Q: What does RPBE give for MgCd4Se2Te3 [I-4m2]?
A: The V/N is 34.5 Å3/atom.

Task: estimate the DFT-PBE result for CuO (copper(II) oxide) [P6₃mc].
Answer: average DOS within approximately ±0.2 eV of the Fermi level 1.204 states/eV per atom, Fermi velocity averaged over the Fermi surface 2.171 10⁵ m/s, G_Hill 19.81 GPa, VRH-averaged elastic modulus E 56.52 GPa, single-crystal elastic constant C11 141.9 GPa and single-crystal elastic constant C12 109.3 GPa
Experimentally, CuO (C2/c) has a shear modulus of 47 GPa (polycrystal, measured elastic data extrapolated to full density) and a Young's modulus of 125 GPa (polycrystal, measured elastic data extrapolated to full density).

Task: estimate the DFT (LDA) result for RbLi₂PbSe₄ [I4mm] (remark: doubtful).
Answer: average DOS within approximately ±0.2 eV of the Fermi level 0.234 states/eV per atom

Task: estimate the DFT (r2SCAN) result for CdZnS2 [P3m1] (P3m1 order with 38% unlike pairs).
Answer: E − E(P3m1 order, 25% unlike pairs) 0.122 meV atom⁻¹

Task: estimate the r2SCAN+D3(BJ) result for HgBr (mercury(I) bromide) [I4/mmm] (+3.38% [110]/[001] shear strain).
Answer: strain energy per atom 0.890 meV atom⁻¹ and shear component of the stress tensor 0.279 GPa

Q: What does HSE06@PBE give for cubic potassium aluminate (using the RbAlO₂ cell parameters)?
A: The theoretical band gap is 4.43 eV.

Task: estimate the DFT-PBEsol result for Sn3Pb3Si2 [Pmm2].
Answer: V/N 32.9 Å3/atom

Task: estimate the DFT-PBE result for TiNbFe₄ [F4̄3m] (using the ZrNbFe₄ cell parameters) (remark: doubtful).
Answer: theoretical band gap 0.00 eV

Task: estimate the revPBE result for TiSi (titanium monosilicide) [Cmmm].
Answer: average DOS within approximately ±0.2 eV of the Fermi level 0.591 states/eV per atom

Q: What does rev-vdW-DF2 give for Nb₄S₆SeTe [P3m1] (using the Mo₄S₆SeTe cell parameters) (remark: doubtful)?
A: The average DOS within approximately ±0.4 eV of the Fermi level is 0.729 states/eV per atom.

Task: estimate the B3PW91 result for zinc-blende ZnSe (+1% [111] uniaxial strain).
Answer: theoretical band gap 2.49 eV
Experimentally, unstrained ZnSe (cubic, F-43m) has a band gap of 2.67 eV (300 K).

Task: estimate the RPBE result for NaAg2AsS4 [I-42m].
Answer: reciprocal of the direction-averaged inverse hole effective mass 0.695 m_e